Calculated properties

Sr3AlO (space group Pm-3m, No. 221) / r²SCAN / V/N: 27.7 Å³ per atom
RbCd2BO3Cl2 (space group R32, No. 155) / r2SCAN+D4 / V/N: 25.1 Å³ per atom
Rb2Sb2SSe3 (space group P1) / PET-OMAD-S (machine-learned potential) / V/N: 34.7 Å³ per atom
SrHfF6 (space group R-3m) / LDA / V/N: 13.2 Å³ per atom; vs expt.: SrHfF6 (P21/c): volume 15.94 Å³/atom (293 K, diffraction)
SrAl2P2 (space group R-3m, No. 166) / PBEsol+D3(BJ) / V/N: 21.9 Å³ per atom
AlTe (aluminum monotelluride) (space group R3m, No. 160), at 4 GPa / LDA / V/N: 27.2 Å³ per atom
BaYAuTe3 (space group Cmcm) / HSE06 / V/N: 32.0 Å³ per atom
rhombohedral Ni3Se2 (space group R32) / PBEsol / V/N: 14.5 Å³ per atom; vs expt.: volume 15.22 Å³/atom (diffraction)
AlBAs2 (space group P-4m2, No. 115), +0.75% biaxial strain in the (001) plane / PBEsol+D3(BJ) / V/N: 17.7 Å³ per atom
orthorhombic tridymite (silica) (space group C2221, No. 20), +2% biaxial strain in the (100) plane / r²SCAN / V/N: 15.7 Å³ per atom; vs expt.: unstrained SiO2 (C2221): volume 15.08 Å³/atom (diffraction)
NbVAu2 (space group P4/mmm, No. 123) / PBEsol / V/N: 15.9 Å³ per atom
Mg3BeSe4 (space group P-43m) / SOGGA / V/N: 23.4 Å³ per atom
Hg5Se4Te (space group R3m, No. 160), -2.4% uniaxial strain along [0001] / LDA / V/N: 29.2 Å³ per atom
LiCo2Ge (space group Fm-3m, No. 225) / PBEsol / V/N: 10.5 Å³ per atom; vs expt.: volume 11.41 Å³/atom (diffraction)
CuZnBi (space group Cmcm, No. 63) / r2SCAN+rVV10 / V/N: 20.0 Å³ per atom
MgGa2Se2STe (space group P1, No. 1) / r²SCAN / V/N: 26.5 Å³ per atom
SrPdSn2Si (space group I4mm, No. 107) / r2SCAN+rVV10 / V/N: 23.2 Å³ per atom
GaAl2As3 (space group I-4m2) / optPBE-vdW / V/N: 23.8 Å³ per atom
Ni9CuAg2 (space group C2/m, No. 12) / MACE-MPA-0 (machine-learned potential) / V/N: 12.2 Å³ per atom
MgNbPt2 (space group P4/mmm, No. 123) / LDA / V/N: 15.2 Å³ per atom
Rh2In2Sn (space group P-3m1, No. 164) / vdW-DF / V/N: 21.0 Å³ per atom
GeSi3C6 (space group Cm), at 5 GPa / PET-OMAD-S (machine-learned potential) / V/N: 9.5 Å³ per atom
HP-bismuth(III) oxide (space group P31c, No. 159) / r²SCAN / V/N: 16.0 Å³ per atom; vs expt.: Bi2O3 (P-421c): volume 16.88 Å³/atom (diffraction)
NbW3 (space group Immm, No. 71) / mBEEF / V/N: 15.9 Å³ per atom